{"formula": "Hg2Pb5S4Se3", "sg": "R3m", "xc": "HSE06", "calculated minimum direct band gap [eV]": 1.135, "directionally averaged hole effective mass (harmonic mean) [mₑ]": 0.658}
{"formula": "L12 MnNi3", "xc": "LDA", "density of electronic states g(E) within roughly 0.2 eV on either side of the Fermi level [states/eV per atom]": 1.229, "mean carrier speed at the Fermi energy [10⁵ m/s]": 2.092, "spin polarization ratio near the Fermi energy [%]": 11.34, "maximum local spin moment [μ_B]": 2.956, "experiment": "ordered moment 3.5 μB (for Mn, neutron diffraction)"}
{"formula": "Ag5AuCu2", "sg": "I4/mmm", "xc": "rev-vdW-DF2", "remark": "doubtful: it includes the strain energy of another functional's geometry", "enthalpy of formation [eV/atom]": 0.0}
{"formula": "GaAl3N3P", "sg": "Cm", "xc": "PBEsol", "density of electronic states g(E) within roughly 0.2 eV on either side of the Fermi level [states/eV per atom]": 0.046, "Hill-averaged shear modulus GH [GPa]": 73.79, "E_VRH [GPa]": 189.2, "Voigt-Reuss-Hill Poisson ratio ν_VRH": 0.282, "Vickers hardness (empirical model) [GPa]": 11.14, "polycrystalline longitudinal sound velocity [km s⁻¹]": 8.201}
{"formula": "SrCaRhGa", "sg": "R3m", "xc": "PBEsol", "resistivity ρ at 300 K [uOhm cm]": 29}
{"formula": "pyrite-type RuS2", "sg": "Pa-3", "xc": "PBEsol", "remark": "without LO-TO splitting", "highest Γ-point phonon frequency [cm⁻¹]": 438}
{"formula": "La3YBi4", "sg": "Cmmm", "xc": "AM05", "density of electronic states g(E) within roughly 0.2 eV on either side of the Fermi level [states/eV per atom]": 0.147}
{"formula": "LaLuO3 (lanthanum lutetium oxide)", "sg": "P3m1", "xc": "PBEsol", "lowest zone-centre optic mode frequency (negative when imaginary) [cm⁻¹]": 99.62, "isotropic average of the lattice thermal conductivity tensor at 300 K [W m⁻¹ K⁻¹]": 4.149, "lattice thermal conductivity κ⊥ (normal to c) at 300 K [W m⁻¹ K⁻¹]": 4.096, "lattice thermal conductivity parallel to c (300 K) [W m⁻¹ K⁻¹]": 4.253, "κl,avg (300 K, no isotope scattering) [W m⁻¹ K⁻¹]": 4.149}
{"formula": "La2NiZn", "sg": "Amm2", "xc": "r2SCAN", "remark": "without LO-TO splitting", "highest Γ-point phonon frequency [cm⁻¹]": 173}
{"formula": "GaAl6P6As", "sg": "R3m", "xc": "PBEsol", "volume [Å3/atom]": 21}
{"formula": "GaAl4PSb4", "sg": "R3m", "case": "+2% isotropic strain within the (0001) plane", "xc": "MACE-MPA-0 (machine-learned potential)", "energy relative to the unstrained structure [meV per atom]": 7.623, "average in-plane stress (tensile positive) [GPa]": 2.134}
{"formula": "FeTaO4", "sg": "I-4m2", "case": "-2.4% biaxial strain in the (001) plane", "xc": "PBEsol+U", "magnetic moment per atom [Bohr magnetons per atom]": 0.0}
{"formula": "BeZnGe2As4", "sg": "I-4", "case": "-1% [110] uniaxial strain", "xc": "PBEsol", "volume [Å3/atom]": 21}
{"formula": "PdCu4Bi", "sg": "F-43m", "xc": "PET-OMAD-S (machine-learned potential)", "lowest zone-centre optic mode frequency (negative when imaginary) [cm⁻¹]": 59.04}
{"formula": "Ca2RhLiN", "sg": "P4/mmm", "xc": "r2SCAN+D3(BJ)-ATM", "density of electronic states g(E) within roughly 0.2 eV on either side of the Fermi level [states/eV per atom]": 0.482}
{"formula": "MnNi5", "sg": "Cmmm", "case": "under +2.25% shear between [100] and [010]", "xc": "MACE-MPA-0 (machine-learned potential)", "energy relative to the unstrained structure [meV per atom]": 2.165, "τ [GPa]": 2.739}